DFT results

crystal  symmetry  system  method  remark  electron affinity [eV]  experiment
magnesium silicon nitride (MgSiN2)  No. 160  (11-20) surface plane, film thickness 6.2 Å  PBE+D3(BJ)  -  3.3  -
TiGeO4 (010)  No. 65  film thickness 6.4 Å  LDA+U  -  5.9  -
germanium-III (001)  -  5.3 Å thick hydrogen-passivated film  HSE06  -  3.1  -
GaAlInAs3 (110)  No. 20  film thickness 11.0 Å  HSE06@PBE  -  4.1  -
mercuric sulfate (HgSO4)  -  Al_Hg in a sheet, 1 out of 4  HSE06@PBE  doubtful  5.6  -
Pt2SnSe6  No. 12  2D slab, 2L  PBE+D3(BJ)  -  4.6  -
Ge2BiSbTe5  Cm  (010) surface, 6.1 Å film  LAK  -  3.7  -
GaIn2N3 (100)  No. 36  film thickness 5.2 Å  PBE  -  4.7  -
potassium chloride (KCl)  -  (110) slab, ca. 9 Å thick, outermost potassium exchanged for rubidium  HSE06@PBE  -  1.0  -
lanthanum yttrium oxide (LaYO3)  -  (010) slab, approximately 8 Å thick, indexed in the unit cell of the ordered structure  r2SCAN  -  1.0  -
ScAlN2  Pna21  (010) surface, 10.3 Å film  r2SCAN  -  1.7  -
diamond cubic Si  Fd-3m  (111) surface, 12.6 Å film, hydrogen-capped  WC  -  3.9  -
K5Cl3Br2  C2/m  (100) surface, 6.6 Å film  PBE  -  2.1  -
aluminium tantalate (AlTaO4)  No. 12  (001) surface plane, film thickness 12.4 Å  WC  -  3.1  -
AlGa2P2As (11-20)  No. 156  film thickness 5.9 Å  r2SCAN+D3(BJ)-ATM  -  4.9  -
WSSe  No. 160  2D slab, 1L  SCAN  doubtful  4.1  -
yttrium niobate (YNbO4)  No. 13  (001) surface plane, film thickness 10.5 Å  HSE06@PBE  -  2.8  -
cubic diamond (carbon)  -  (111) surface plane, 18.6 Å thick hydrogen-passivated film  HSE06@PBE  -  0.7  -
BiSbSeTe2  C2/m  sheet, 1 layer  HSE06@PBE  -  4.1  -
Janus SnSSe  No. 156  2D slab, 2L  PBEsol  doubtful  5.6  -
wurtzite zinc telluride (10-10)  No. 186  film thickness 7.4 Å  PBEsol  -  3.4  ZnTe (F-43m): electron affinity 3.5 eV (approximate value)
Sn2Ge2SSe3  Pm  sheet, 1 layer  rev-vdW-DF2  doubtful  3.4  -
α-quartz silicon dioxide (10-10)  No. 152  film thickness 10.0 Å  LAK  -  3.7  SiO2 (amorphous): electron affinity 0.9 eV (298 K)
zinc-blende ZnS (110)  -  film thickness 3.8 Å  r2SCAN  -  3.0  electron affinity 3.8 eV ((110) face, photoemission ionisation energy minus band gap)